DFT results

DFT-r2SCAN predicts that PbGe2O6 [P4_2/mnm, No. 136] has a bulk modulus of 205 GPa. DFT-r2SCAN predicts that LN-type zinc metastannate has a r2SCAN-BTE κ_l ∥ a at 300 K of 7.69 W m⁻¹ K⁻¹, a BTE-calculated b-direction phonon thermal conductivity κ_ph at 300 K in r2SCAN of 7.69 W m⁻¹ K⁻¹, a κ_ph ∥ c (300 K, BTE, r2SCAN) of 8.82 W m⁻¹ K⁻¹, a phonon mean free path at 50% cumulative lattice thermal conductivity at 300 K (BTE, r2SCAN) of 59.8 nm, a lattice contribution to the thermal conductivity at 300 K (directional average, single isotope per element, r2SCAN + BTE) of 8.17 W m⁻¹ K⁻¹ and a four-phonon scattering fraction for heat-carrying modes at 300 K from the Boltzmann transport equation with r2SCAN of 12.0 %. DFT-r2SCAN gives the (100) surface of VBO4 [I-4, No. 82] an ionisation energy of 8.91 eV. DFT-r2SCAN predicts that Hf3GaO [Cmcm, No. 63] has an E_p,mid/E_p,max of the three principal plasma energies of 0.61, a solar absorptance of a flat surface of 46 %, a visible light transmittance of a film 200 nm thick of 0.00 %, a plasmonic FOM (−Re ε/Im ε) at 555 nm of 0.00, a spectral reflectance at 555 nm of 46 % and a polarization-dependent reflectance difference (555 nm) of 9 points. r²SCAN+rVV10 predicts that Y4P3S [R-3m, No. 166] has a net magnetization of 0.00 μB/atom. DFT-r2SCAN predicts that MgCu2 [P6_3/mmc, No. 194] has a net magnetization of 0.00 μB/atom. DFT-r2SCAN predicts that the (010) surface of Hf3ZnO [Cmcm, No. 63] has a γ_surf of 1.59 J m⁻². DFT-r2SCAN gives A15 Zr3Sn [Pm-3n] an atomic volume of 22.4 A^3/atom. Experiment gives Zr3Sn (Pm-3n) a volume of 22.31 Å³/atom (diffraction). r²SCAN+rVV10 gives the (001) surface of Ba2Ag2Te3 [C2/m, No. 12] a γ_surf of 0.50 J m⁻². DFT-r2SCAN gives Th5Sc3 [Cmmm, No. 65] a shear elastic modulus of 31 GPa and a Young's modulus of 78 GPa. r²SCAN+rVV10 predicts that CuMg2GaSe4 [I-42m, No. 121] has a volumetric mass density of 4.35 g/cc, a decomposition energy (negative if stable) of 42 meV per atom and a cohesive energy of 3.68 eV/atom. r²SCAN, with independent particles predicts that SmIn2Bi [P4/mmm, No. 123] has an imaginary part of the film's refractive index at 365 nm of 3.18 and a refractive index n of the film at 365 nm of 1.58. Boltzmann equation in r²SCAN+rVV10, with Ga's mass set to 114.8 gives Ga2SnTe [I-42d, No. 122] (temperature: 300, mass of: Ga, mass: 114.8) a share of κ_lat due to interband phonon tunnelling at 300 K (r2SCAN, Boltzmann equation, mass substitution on one element) of 1.96 %, a four-phonon scattering fraction for heat-carrying modes at 300 K from the Boltzmann transport equation with r2SCAN and an altered atomic mass for one element of 13.9 %, a κ-weighted median phonon MFP at 300 K with mass substitution on one element (Boltzmann transport, r2SCAN meta-GGA) of 106.3 nm, a lattice thermal conductivity along the a axis at 300 K from the Boltzmann transport equation in r2SCAN with the atomic mass of one element changed of 7.22 W m⁻¹ K⁻¹, a r2SCAN lattice thermal conductivity κ_lat in the b direction at 300 K from the Boltzmann transport equation with one element's mass altered of 7.22 W m⁻¹ K⁻¹ and a lattice thermal conductivity along the c axis at 300 K (BTE, r2SCAN, one element's mass modified) of 6.16 W m⁻¹ K⁻¹. LDA against the same mixture relaxed again predicts that palmierite-type Ba3Nb2O8 [R-3m] (compare: mixture) has a formation energy with respect to competing phases (LDA) of 74 meV per atom. Meep, on r²SCAN with the gap of VASP's G0W0 from r²SCAN gives Y3CoO6 [Cmc2_1, No. 36] (gap: G0W0, wavelength: 193, period: 100, width: 30, height: 150) a WGP ER (λ = 193 nm) of 10.4 dB and a wire-grid transmission for the passed polarisation at 193 nm of 54 %. DFT-r2SCAN gives the (011) surface of Ba2ZnS3 [Pnma, No. 62] a γ_surf of 0.58 J m⁻².